First-principles data

Crystal & Space group & System & Functional & Remark & Result & observed \\
\hline
B2 AlPt & - & - & optB88-vdW & - & mean density of states in a window of roughly ±0.2 eV centred on EF 0.342 states/eV per atom & - \\
Ag2Al & Cm, monoclinic & - & DFT (PBEsol) & - & ΔHf -0.10 eV/atom & - \\
YPt3Ge & P4mm, tetragonal & - & PET-MAD-S 1.6 (machine-learned potential) & - & bulk modulus B0 121 GPa & - \\
InAl4P5 & I-4 & - & evGW0@r2SCAN & - & calculated E_gap 2.60 eV & - \\
Sr3HfTi2Pt6 & Cmmm, orthorhombic & - & PBEsol+DMFT & - & calculated E_gap 0.00 eV & - \\
SnTaNbO6 & Cm, monoclinic & - & HSE06 hybrid DFT & - & a-axis lattice constant 9.945 Å; lattice constant b 3.836 Å; c lattice constant 7.726 Å; volumetric mass density 5.987 g/cm^3; average nearest-neighbor distance 1.897 Å; angle between the a and c axes of the conventional cell 113.2 ° & - \\
SrAu & R-3m & - & DFT (PBEsol) & - & Debye temperature from elastic constants 120.2 K & - \\
Na6OSe2 & P-3m1, trigonal & - & SevenNet-l3i5+D3(BJ) (machine-learned potential) & - & lowest optical-branch frequency at the BZ center (negative for an imaginary mode) -39.86 cm⁻¹ & - \\
KTlO2 & P-3m1, trigonal & on the lattice of KInO2 & WC & - & calculated E_gap 1.17 eV & - \\
brownmillerite Ba2In2O5 & - & - & DFT (PBEsol) & - & a-axis lattice constant 16.53 Å; lattice constant b 6.135 Å; c lattice constant 5.955 Å; volumetric mass density 6.426 g/cm^3; average nearest-neighbor distance 2.208 Å & a = 16.754, b = 6.105, c = 5.973 Å (diffraction, on the paper's own axes) \\
ordered Ba0.25Sr0.5Ca0.25Te & P2/m, monoclinic & +1% biaxial strain in the (100) plane & r2SCAN meta-GGA & - & a-axis lattice constant 8.181 Å; lattice constant b 4.803 Å; c lattice constant 8.325 Å; volumetric mass density 4.655 g/cm^3; average nearest-neighbor distance 3.346 Å; shortest center-to-vertex distance in the Te coordination polyhedron 3.316 Å & - \\
PtPd6Au & Fm-3m, cubic & - & WC & - & ΔHf -0.03 eV/atom & - \\
CsCl-type NiMn & - & -0.8% uniaxial strain along [110] & HSE06 hybrid DFT & - & volume per atom 12.9 A^3/atom & unstrained NiMn (Pm-3m): volume = 13.23 Å³/atom (diffraction) \\
Lu4N2O3 & C2/m, monoclinic & - & MACE-MPA-0 (machine-learned potential) & without LO-TO splitting & highest-frequency Γ mode without LO–TO splitting 691 cm⁻¹ & - \\
CsKPbF6 & P3m1 & -2% biaxial strain in the (0001) plane & DFT (PBEsol) & - & lowest optical-branch frequency at the BZ center (negative for an imaginary mode) -34.95 cm⁻¹; ε∞ (isotropic average) 2.422; direction-averaged n(0) 1.556; refractive index difference ne − no -0.022 & - \\
KAgAu2Se2 & C2/m & - & DFT (PBEsol) & - & lowest optical-branch frequency at the BZ center (negative for an imaginary mode) 42.85 cm⁻¹; ε∞ (isotropic average) 7.257; direction-averaged n(0) 2.694 & - \\
AlAsTe2 & R3m, rhombohedral & - & PET-OMAD-S (machine-learned potential) & - & ΔHf 0.01 eV/atom & - \\
ordered In0.75Ga0.25N & P3m1, trigonal & - & B1WC & - & calculated E_gap 0.88 eV & - \\
PbGaAlTe4 & P4/nbm, tetragonal & - & DFT (PBEsol) & - & bulk modulus B0 32 GPa & - \\
zinc-blende HgSe & F-43m, cubic & -1% biaxial strain in the (110) plane & DFT (PBEsol) & - & energy difference ΔE with respect to the unstrained lattice 1.324 meV per atom; average of the two in-plane principal stresses (tension taken as positive) -0.744 GPa & - \\
Zr2AlC MAX phase & P6_3/mmc, hexagonal & - & DFT (PBEsol) & - & volume per atom 17.0 A^3/atom & - \\
alpha-PbO & P4/nmm & - & evGW0@r2SCAN & - & calculated lowest direct bandgap 2.677 eV & smallest direct gap = 2.84 eV (300 K, optical absorption) \\
Zr3CoNi2Si3 & P-62m, hexagonal & - & PET-OMat-S (machine-learned potential) & without LO-TO splitting & highest-frequency Γ mode without LO–TO splitting 319 cm⁻¹ & - \\
MnFe2Ni & I4/mmm, tetragonal & - & RPA@PBEsol & doubtful: it includes the strain energy of another functional's geometry & ΔHf 0.01 eV/atom & - \\
CsZnBiF6 & P312, trigonal & -1.5% biaxial strain in the (10-10) plane & MACE-MPA-0 (machine-learned potential) & - & volume per atom 22.1 A^3/atom & - \\
BaCdO2 & P3_121, trigonal & - & HSE06 hybrid DFT & - & calculated E_gap 3.01 eV & - \\
ordered BaZr0.5Ti0.5N2 & I-4, tetragonal & - & DFT (PBEsol) & - & directional harmonic mean hole mass ⟨1/mh*⟩⁻¹ 0.803 m_e; shear modulus (VRH average) 30.53 GPa; E_Hill 82.55 GPa; elastic stiffness constant C11 190.8 GPa; elastic stiffness constant C12 70.35 GPa & - \\
Ti3MoC3N & Amm2, orthorhombic & - & HSE06 hybrid DFT & - & calculated E_gap 0.00 eV & - \\
ordered Hg0.5Zn0.5Se0.5S0.5 & Cc, monoclinic & +2.4% uniaxial strain along [010], other dimensions held & HSE06 hybrid DFT & - & lowest optical-branch frequency at the BZ center (negative for an imaginary mode) 37.15 cm⁻¹ & - \\
LaSiGe & P6/mmm, hexagonal & - & MACE-MPA-0 (machine-learned potential) & - & shear modulus (VRH average) 22.29 GPa; E_Hill 60.58 GPa; elastic stiffness constant C11 98.56 GPa; elastic stiffness constant C12 87.23 GPa; elastic stiffness constant C13 39.28 GPa; elastic stiffness constant C33 118.6 GPa & - \\
YGaAl2N4 & Pmm2, orthorhombic & +2.4% uniaxial strain along [010] & r2SCAN meta-GGA & - & longest Al bond length in the first coordination shell 1.972 Å; mean lateral strain ε_lat -1.075 % & - \\
YTlSSe & P-6m2, hexagonal & -3.6% uniaxial strain along [0001], other dimensions held & DFT (PBEsol) & - & energy difference ΔE with respect to the unstrained lattice 9.713 meV per atom; σ (uniaxial, tension positive) -3.368 GPa & - \\